HSE06 gives K4Na2PBi in P-6m2 a calculated band gap of 0.44 eV.
optB88-vdW predicts that hafnium zirconate (HfZrO₄) in Pc (+0.5% biaxial strain in the (001) plane) has a calculated band gap of 3.93 eV.
HSE06 gives Ta₃Nb₃Ir₂ in Pmm2 a calculated band gap of 0.00 eV.
HSEsol+SOC predicts that Ta₂NbRu in P4/mmm has a calculated band gap of 0.00 eV.
LDA predicts that BaCu₂ in P6/mmm has a calculated band gap of 0.00 eV.
HSE06 gives Cs₂Na₃LiAsP in Pm a calculated band gap of 0.93 eV.
HSE06 predicts that Ti2Au3 in C2/m has a calculated band gap of 0.00 eV.
LDA predicts that HfPtSi in F-43m (at 5 GPa) has a calculated band gap of 1.50 eV.
HSE06 predicts that Sn₃PbGe₈ in Cm has a calculated band gap of 0.00 eV.
LDA gives copper(I) dicyanamide (CuC₂N₃) in Cmcm (-2% biaxial strain in the (001) plane) a calculated band gap of 2.23 eV.
LDA gives Sc₄IrPd₃ in P4/mmm a calculated band gap of 0.00 eV.
r2SCANh predicts that GaAlIn₂PAs₃ in Pmm2 has a calculated band gap of 1.46 eV.
SOGGA11-X gives SrCaS2 in R-3m a calculated band gap of 5.27 eV.
evGW0@r2SCAN predicts that ScZn₃InO₆ in R3m has a calculated band gap of 3.23 eV.
DD-r2SCANH predicts that InSiS₃ in P-31m (-1% biaxial strain in the (0001) plane) has a calculated band gap of 2.85 eV.
In experiments on LiO (P63/mmc), the optical gap is 3.0 eV (powder, 295 K, UV/Vis diffuse reflectance). r2SCAN predicts that LiO in P-6m2 has a calculated band gap of 2.35 eV.
PBEsol predicts that NiCu2Sn4 in C2/m (+2% uniaxial strain along [001], other dimensions held) has a calculated band gap of 0.00 eV.
evGW@r2SCAN gives BaSi₄O₉ in C2 (on the lattice of PbSi4O9) a calculated band gap of 8.07 eV.
HSE06 predicts that Cd₂AgAlTe₄ in I-42m has a calculated band gap of 1.76 eV.
r2SCAN+SOC predicts that Ga7PAs6 in I-4m2 has a calculated band gap of 1.03 eV.
HISS predicts that caesium orthovanadate (Cs₃VO₄) in Imm2 (on the lattice of Tl3VO4) has a calculated band gap of 6.34 eV.
HSE06 predicts that Cs₂ZnCl₂Br₂ in I4/mmm (on the lattice of Cs2CdCl2Br2) has a calculated band gap of 4.22 eV.
r2SCAN+rVV10 gives Mn2Fe4Al3In3 in I4/mmm a calculated band gap of 0.00 eV.
HSE06 predicts that Fr₂K₂OBr₂ in I4/mmm (on the lattice of Fr2K2OI2) has a calculated band gap of 2.14 eV.